Simulation summary

[r2SCAN+rVV10] orthorhombic Sr2CdP2 (strontium cadmium phosphide) [Cmc2_1]: shear modulus = 31 GPa, Young's modulus = 77 GPa
[r2SCAN meta-GGA] tetragonal intermetallic TaNi2 [I4/mmm]: net magnetization = 0.00 μB per atom
[r2SCAN+rVV10] hexagonal AlSb (aluminum antimonide) [P6_3/mmc]: calculated bandgap energy = 0.00 eV [experiment: AlSb (sphalerite, F-43m): band gap 1.6 eV (298 K)]
[ensemble Monte Carlo (on r2SCAN's valleys corrected by HSE06, with an input set by hand)] hexagonal Sr3GaN3 (strontium gallium nitride) [P6_3/m], bands: hse06, direction: fastest, kelvin: 300, field: 300, length: 50, mass: 0.5 (remark: with an input chosen by hand): maximum electron drift velocity = 1.19 10⁷ cm/s, E-field to attain 90% of max. electron velocity = 310 kV/cm, electric field at peak electron drift velocity = 460 kV/cm, electron drift velocity reduction from E_peak to 2E_peak = 27 %, electron drift velocity v_d at E = 300 kV/cm = 1.06 10⁷ cm/s, average electron energy at 300 kV/cm = 0.118 eV
[r2SCAN+rVV10] hexagonal Ti7Nb3Ga3Sb3 (titanium niobium gallium antimonide) [P-62m]: E_form = -0.50 eV atom⁻¹
[r2SCAN+rVV10] monoclinic NaSbI4 [P2/c]: net magnetization = 0.00 μB per atom
[r2SCAN meta-GGA] filled skutterudite BaFe4Sb12: largest site-resolved magnetic moment = 1.48 Bohr magnetons, magnetization = 0.00 T, magnitude of the spin polarisation P at the Fermi energy = 0.00 %, E(lowest non-FM order) − E(FM) = -44 meV per magnetic atom
[r2SCAN+rVV10] tetragonal Mg4CdSe5 (magnesium cadmium selenide) [I-4]: B_0 = 51 GPa
[Boltzmann equation in r2SCAN] Cu2ZnGeTeS3 [Cm]: r2SCAN coherence fraction κ_C/(κ_P + κ_C) at 300 K = 1.76 %, lattice thermal conductivity anisotropy ratio κ_max/κ_min at 300 K (BTE, r2SCAN) = 1.25, κ_lat along the lowest-conductivity axis (T = 300 K, BTE, r²SCAN) = 5.88 W/mK, average frequency-normalised phonon broadening at 300 K at the r2SCAN level = 2.8 %, r2SCAN BTE lattice thermal conductivity at 300 K, averaged over x, y and z = 6.52 W/mK
[Boltzmann equation in r2SCAN, with Zn's mass set to 16] K2Zn3SiAs4 [C222], temperature: 300, grain: 50, mass of: Zn, mass: 16.0: direction-averaged κ_L (50 nm grains, 300 K, r²SCAN phonon BTE, one element's mass changed) = 1.49 W/mK
[r2SCAN+rVV10] monoclinic LaAsP4 [P2_1/m]: B_0 = 60 GPa
[r2SCAN meta-GGA] monoclinic FeCoB2 (iron cobalt boride) [P2_1/m]: E_form = -0.24 eV atom⁻¹
[Boltzmann equation in PET-MAD, on a structure that the potential relaxed and DFT didn't] cubic MgCo2O4 (magnesium cobalt oxide) [Fd-3m], temperature: 300: average lattice thermal conductivity at 300 K from the Boltzmann transport equation with a machine-learned potential = 73.68 W/mK, κ_ph at 300 K along the most thermally conductive direction, from the BTE using a machine learning potential (MLP) = 73.68 W/mK, phonon thermal conductivity κ_ph in the direction where it is lowest, from the Boltzmann equation with an ML potential at 300 K = 73.68 W/mK, anisotropy factor κ_lat(max)/κ_lat(min) at T = 300 K from the BTE with MLIP force constants = 1.00, MLIP-BTE average κ_lat at 300 K with no isotope scattering = 74.56 W/mK, avg. phonon linewidth/frequency (300 K, BTE, ML potential) = 0.39 %
[r2SCAN meta-GGA] Zn3Ta2O8 [C2/c]: high-frequency dielectric constant ε_∞ (r2SCAN) = 4.15
[r2SCAN+DMFT at 600 K with a fixed double counting] Mn6AlSi [P4/mmm]: change in resistivity ρ on lowering the assumed scattering rate from Γ to Γ/10 = 5 %, S²σ (paramagnetic, DMFT, T = 600 K) = 0.3 μW/(cm K²), κ_el (DMFT, PM phase, T = 600 K) = 10.8 W/mK
[r2SCANh] orthorhombic LiHgPO4 [Pnma] (remark: without LO-TO splitting): highest phonon wavenumber at q = 0 (without LO–TO splitting) = 1122 cm⁻¹
[r2SCAN meta-GGA] hexagonal HfRu6P4 (hafnium ruthenium phosphide) [P-6m2], (11-22) surface: workfunction = 4.40 eV
[r2SCAN, of the electrons alone, at long wavelengths] SrMg2Ga2N4 [P4/m]: double refraction = 0.017, optical index n = 2.344
[Boltzmann equation in PET-MAD, on a structure that the potential relaxed and DFT didn't] tetragonal InAlSb2 (indium aluminum antimonide) [P-4m2], temperature: 300, grain: 20: average lattice thermal conductivity at 300 K from the Boltzmann transport equation with a machine-learned potential = 13.81 W/mK, κ_ph at 300 K along the most thermally conductive direction, from the BTE using a machine learning potential (MLP) = 14.40 W/mK, phonon thermal conductivity κ_ph in the direction where it is lowest, from the Boltzmann equation with an ML potential at 300 K = 12.62 W/mK, anisotropy factor κ_lat(max)/κ_lat(min) at T = 300 K from the BTE with MLIP force constants = 1.14, MLIP-BTE average κ_lat at 300 K with no isotope scattering = 13.88 W/mK, avg. phonon linewidth/frequency (300 K, BTE, ML potential) = 0.71 %
[Eliashberg theory (on r2SCAN's linear response, with PBEsol's spin-orbit correction)] rhombohedral TaSe (tantalum selenide) [R-3m]: λ⟨ω²⟩ (r2SCAN, with any SOC correction) = 84 meV², Allen–Dynes logarithmic average frequency = 9.6 meV
[phonons alone in r2SCAN, at 300 K] Ho2Ir5B4 [Fmmm]: mean free path of conduction electrons at 300 K with the r2SCAN meta-GGA = 5.3 nm
[r2SCAN+DMFT at 600 K with a fixed double counting] hexagonal Y3Co13B2 (yttrium cobalt boride) [P6/mmm]: T_vis of a 10 nm metal film from DMFT = 24 %, paramagnetic gap from the DMFT optics calculation = 0.0 eV, DMFT optical conductivity integrated up to 0.5 eV, normalized to the band-structure value = 87 %, absorption coefficient at a wavelength of 5000 nm from dynamical mean-field theory = 32.5 per μm, DMFT-calculated reflectivity R at λ = 5000 nm = 86 %, solar absorptance α_s of a planar surface (DMFT) = 36 %
[MPB, on r2SCAN with the gap of HSE06] tetragonal Rb2HgSnTe4 (rubidium mercury tin telluride) [I-42m] (remark: the shortest wavelength that was tried): shortest wavelength with anomalous dispersion in a waveguide = 1040 nm
[r2SCAN meta-GGA] monoclinic LaTaO4 [P21/c]: density = 7.78 g/cm^3, formation energy ΔE_cp relative to the most competing phases = -54 meV atom⁻¹, atomization energy per atom = 7.40 eV atom⁻¹
[HSE06 hybrid DFT] Ga4GeAs2Se [I-42m]: calculated smallest valence-to-conduction band separation at the same k-point = 1.35 eV
[r2SCAN meta-GGA] MgCu2-type SrPt2: E_form = -0.95 eV atom⁻¹
[r2SCANh] wolframite-type InTaO4: ε_inf = 4.29, frequency of the softest optical mode at the Brillouin-zone center = 110 cm⁻¹, maximum phonon frequency ω_max at Γ (with NAC) = 835 cm⁻¹
[DFT (PBEsol)] trigonal ZrTa2C3 (zirconium tantalum carbide) [P-3m1]: net magnetization = 0.00 μB per atom
[r2SCAN+rVV10] orthorhombic Ba3Pb2(BO3)3Cl [C222_1], (110) surface: γ_surf = 0.87 J/m2
[r2SCAN meta-GGA] Sr3Au8Sn3 [Pnnm]: V/N = 23.3 Å³/atom [experiment: volume 22.72 Å³/atom (273 K, diffraction)]
[HSE06 hybrid DFT] rhombohedral Lu2(CN2)3 [R32]: calculated bandgap energy = 4.95 eV
[Boltzmann equation in r2SCAN] stannite Cu2ZnSiTe4: proportion of κ_L due to wave-like phonon tunnelling at 300 K (Boltzmann equation, r2SCAN) = 1.00 %, lattice thermal conductivity anisotropy ratio κ_max/κ_min at 300 K (BTE, r2SCAN) = 1.26, κ_lat along the lowest-conductivity axis (T = 300 K, BTE, r²SCAN) = 7.32 W/mK, mean relative spectral width of the phonon modes at 300 K from Boltzmann transport theory at the r²SCAN level = 1.00 %, average κ_L (r2SCAN, 300 K) = 8.6 W/mK